{"formula": "Al2 As1 P1", "sg": "Pmc21", "case": "+0.5% uniaxial deformation along [100]", "xc": "DFT-PBEsol", "calculated band gap [eV]": 1.60}
{"formula": "LaScO3", "sg": "R-3", "xc": "GAM", "volume [Å³/atom]": 14.9, "lab value": "LaScO3 (Pnma): volume = 13.31 Å³/atom (diffraction)"}
{"formula": "Co1 Fe3 Nb2", "sg": "R-3m", "xc": "MACE-MPA-0 (machine-learned potential)", "energy of formation [eV/atom]": -0.15}
{"formula": "ZnPdCuSn", "sg": "I-4m2", "xc": "HSEsol", "density of states within about 0.2 eV of the Fermi level [states/eV per atom]": 0.191, "mean Fermi velocity [10⁵ m/s]": 11.03}
{"formula": "NiAuBi3", "sg": "P21/m", "case": "+6.75% shear strain between [010] and [001]", "xc": "MACE-MPA-0 (machine-learned potential)", "remark": "without LO-TO splitting", "top optical phonon [cm-1]": 175}
{"formula": "As1 Cs1 Li4 Na1 P1", "sg": "Pmm2", "xc": "hybrid DFT (HSE06)", "remark": "without LO-TO splitting", "top optical phonon [cm-1]": 469}
{"formula": "Al2 B1 P3", "sg": "P3m1", "case": "uniaxial ε_[0001] = +3%, ε_⊥ = 0", "xc": "DFT-PBEsol", "energy relative to the unstrained cell [meV/atom]": 10.95, "uniaxial stress, positive in tension [GPa]": 6.652}
{"formula": "TiPd", "sg": "P4/nmm", "xc": "PBEsol+SOC", "volume [Å³/atom]": 15.3, "lab value": "TiPd (Pm-3m): volume = 16.08 Å³/atom (diffraction)"}
{"formula": "As3 Sc4 Se1", "sg": "Pm-3m", "xc": "BEEF-vdW", "energy of formation [eV/atom]": -1.43}
{"formula": "Mo4 N4 Zr1", "sg": "I4/m", "xc": "SevenNet-l3i5 (machine-learned potential)", "energy of formation [eV/atom]": -0.47}
{"formula": "magnesium selenate", "sg": "I-4", "case": "biaxially strained by +0.75% in the (001) plane", "xc": "DFT-PBEsol", "static permittivity": 3.8}
{"formula": "chalcopyrite cadmium silicon arsenide", "case": "biaxially strained by +2% in the (100) plane", "xc": "hybrid DFT (HSE06)", "calculated smallest direct gap [eV]": 1.295, "energy relative to the unstrained cell [meV/atom]": 5.897, "mean in-plane stress, positive in tension [GPa]": 1.932, "lab value": "unstrained CdSiAs2 (I-42d): band gap = 1.6 eV"}